DFT results

formula, symmetry, theory, cell volume per atom [Å³/atom], measured
NiIn₆Hf(BO₃)₈, "R3̄, rhombohedral", r2SCAN, 10, -
RbBa3V2ReO12, P-3m1, r2SCAN, 17, -
FeNi₂Te (iron nickel telluride), "Amm2, orthorhombic", r2SCAN, 15, -
Ni₂VSb (nickel vanadium antimonide), "Cmcm, orthorhombic", r2SCAN, 16, -
Pd9Zn3B, P21/c, r2SCAN, 14, -
ZnTe, P63mc, r²SCAN+rVV10, 28, ZnTe (F-43m): volume = 28.22 Å³/atom (diffraction)
Lu₂Sc₄WN₈ (lutetium scandium tungsten nitride), "Imm2, orthorhombic", r2SCAN, 12, -
t-lanthanum niobate, -, r²SCAN+rVV10, 14, LaNbO4 (C2/c): volume = 13.95 Å³/atom (diffraction)
Pd15Se2, Cmmm, r2SCAN, 16, -
Zn₂Mn₆Sb₁₆O₃₃, "P1, triclinic", r²SCAN+U, 16, -
SrIr₂As₂ (strontium iridium arsenide), "P3₂21, trigonal", r²SCAN+rVV10, 20, -
Co4Sc3Cr2V3O16, P2, r2SCAN, 11, -
LaFeGe₂ (lanthanum iron germanide), "P1̄, triclinic", r2SCAN, 20, -
intermetallic HfRuIrIn, "F4̄3m, cubic", PBEsol, 16, -
Sb₂Po₃, "C2/m, monoclinic", r²SCAN+D4, 35, -
intermetallic Li₄MgPd₄Ga, "Cmmm, orthorhombic", r2SCAN, 15, -